Computed values

Crystal; Symmetry; System; Theory; Mean atomic volume [Å^3/atom]; expt.
hexagonal NbReS2Se2; P-6m2, no. 187; -; PBE+D3(BJ); 19.1; -
B3AsSb2; I-4m2; -; PET-OMat-S (machine-learned potential); 16.9; -
InNiF3; Pm-3m; -; PBE+U; 14.1; -
monoclinic ZrGeSi2O8; P2/m, no. 10; -; PBEsol; 9.5; -
rhombohedral Ti2O3; R-3c, no. 167; -; GFN1-xTB (tight binding); 9.5; volume = 10.53 Å³/atom (diffraction)
NdRu3Si2; P6/mmm; -; MACE-MPA-0 (machine-learned potential); 16.8; -
trigonal Sn5Ge3Si4; P3m1, no. 156; -; GFN1-xTB (tight binding); 27.1; -
Pb4SnS3Te2; I4mm; +3% biaxial strain in the (001) plane; LDA; 29.4; -
monoclinic Si5GeN8; Pm, no. 6; +2% (001) biaxial strain; PET-OMat-S (machine-learned potential); 11.2; -
tetragonal Mn2As; P4/nmm, no. 129; -1.2% uniaxial strain parallel to [110]; MACE-MPA-0 (machine-learned potential); 13.8; unstrained Mn2As (P4/nmm): volume = 14.86 Å³/atom (diffraction)
PtSi; P63mc; -; PBE; 19.5; PtSi (Pnma): volume = 14.79 Å³/atom (diffraction)
trigonal Te; P3221; +1.2% uniaxial strain along [0001]; rev-vdW-DF2; 34.6; unstrained Te (P3121): volume = 33.99 Å³/atom (diffraction)